DFT results

We ran HSE06@PBE on ordered Mg₀.₅Zn₀.₅Se (space group R3m) (at p = 1.5 GPa) and found that its calculated smallest direct gap is 2.747 eV.
Measurements on unstrained Mg1 O3 Si1 (enstatite, Pbca) find a band gap of 8.8 eV (300 K, normal-incidence specular reflectance). We ran HSE06@PBE on Mg1 O3 Si1 (space group C2/m) (+0.75% uniaxial strain parallel to [010]) and found that its calculated smallest direct gap is 6.511 eV.
When ordered In₀.₅Ga₀.₅P₀.₅As₀.₅ (space group R3m) is calculated with HSE06, the calculated smallest direct gap is 0.908 eV.
Experimentally, unstrained AlSb (F-43m) has a smallest direct gap of 2.22 eV. We ran PBEsol on wurtzite AlSb (space group P63mc) (-4.5% biaxial strain in the (0001) plane) and found that its calculated smallest direct gap is 1.153 eV.
We ran GLLB-SC on Ga3 N1 P2 (space group Cmc2₁) (+2.4% uniaxial strain parallel to [001]) and found that its calculated smallest direct gap is 2.578 eV.
When ordered Ge₀.₈₇₅Si₀.₁₂₅ (space group P3m1) is calculated with HSE06@PBE, the calculated smallest direct gap is 0.644 eV.
When C6 Si5 Sn1 (space group P3m1) is calculated with PBEsol, the calculated smallest direct gap is 2.455 eV.
We ran rev-vdW-DF2 on Al2 N1 P1 (space group P-6m2) and found that its calculated smallest direct gap is 0.868 eV.
We ran HSE06@PBE on a sheet of SnGeSeTe (+3% uniaxial strain along a shortest lattice vector, other dimensions held) and found that its calculated smallest direct gap is 1.213 eV.
When O4 Sc1 Ta1 (space group P-4m2) is calculated with GW (G0W0 from PBE), the calculated smallest direct gap is 4.102 eV.
Measurements on unstrained GeO2 (rutile, P42/mnm) find a band gap of 4.6 eV (single crystal, spectroscopic ellipsometry). We ran GW (G0W0 from PBE) on argutite (GeO₂) ((001) in-plane biaxial strain of -3%) and found that its calculated smallest direct gap is 3.472 eV.
Measurements on unstrained Ba1 Se3 (P-421m) find a smallest direct gap of 1.7 eV (powder, optical absorption edge). When Ba1 Se3 (space group P-42₁m) ((001) in-plane biaxial strain of +2.25%) is calculated with WC, the calculated smallest direct gap is 1.002 eV.
In the lab, unstrained BaTiO3 (Pm-3m) shows a band gap of 3.41 eV (thermal gap from high-temperature equilibrium conductivity (above 600 C), conductivity minimum vs PO2). When cubic BaTiO3 (space group Pm-3m) (+2% uniaxial strain along [001]) is calculated with HSE06, the calculated smallest direct gap is 3.250 eV.
We ran LDA on Ca1 La2 O6 Ti1 (space group P2₁/c) and found that its calculated smallest direct gap is 3.390 eV.
When K6 Se4 Zn1 (space group P6₃mc) is calculated with HSE06@PBE, the calculated smallest direct gap is 2.547 eV.
We ran PBE on Au1 Cs3 Te1 (space group P6₃/mmc) (at p = 4 GPa) and found that its calculated smallest direct gap is 0.260 eV.